Task: estimate the DFT (r2SCAN) result for Co [Fm-3m] (spins alternating (111) planes).
Answer: total magnetic moment per atom 0.0 μB/atom
Measurements on Co (fcc, Fm-3m) find a saturation moment per atom of 1.75 μB.

Task: estimate the DFT (r2SCAN) result for an isolated sheet of TiSeTe.
Answer: N(E) within ~0.2 eV of E_F 0.395 states/eV per atom

Task: estimate the DFT (r2SCAN) result for NbMoSi4 [Cmmm].
Answer: atomic volume 14 A^3/atom

Q: What does DFT-PBE give for Fe3SSe2 [P-3m1]?
A: The ΔH_f is -0.1 eV/atom.

Task: estimate the MACE-MPA-0 (machine-learned potential) result for anatase-type ZrO2 [I41/amd].
Answer: ΔH_f -3.5 eV/atom
In experiments on ZrO2 (phase not stated), the formation enthalpy is -1097 kJ/mol (298 K).

Task: estimate the MACE-MPA-0 (machine-learned potential) result for InAuO [Cmme].
Answer: atomic volume 22 A^3/atom

Task: estimate the MACE-MPA-0+D3(BJ) (machine-learned potential) result for ordered SnS1.5Se0.5 [P3m1].
Answer: c44 10.13 GPa and Voigt-Reuss-Hill Poisson ratio ν_VRH 0.255

Task: estimate the DFT (LDA) result for α-cesium chloride.
Answer: low-frequency dielectric constant 7
Experiment gives CsCl (Pm-3m) a static permittivity of 7.2.